Computed values

ZnFeO5P [C2/c] by r2SCAN+U => maximum on-site magnetic moment 3.99 μB, saturation magnetization 0.00 T, energy by which FM order is favored over the best competing order -78 meV per magnetic atom
V2ScLuGe2 [I4mm] by r2SCAN => ρ 6.97 g/cc, ΔE vs. competing phases 11 meV/atom, cohesive energy E_c 4.92 eV/atom, total DOS at the Fermi energy 0.40 per eV per atom
Ag3Mg3Sc4 [P4mm] by r2SCAN => ρ 4.59 g/cc, ΔE vs. competing phases 9 meV/atom, cohesive energy E_c 3.15 eV/atom, total DOS at the Fermi energy 0.60 per eV per atom
WO2 [P6_3/mmc] by r2SCAN+rVV10 => average volume per atom 11.3 Å3/atom; vs expt.: WO2 (P21/c): volume 11.09 Å³/atom (diffraction)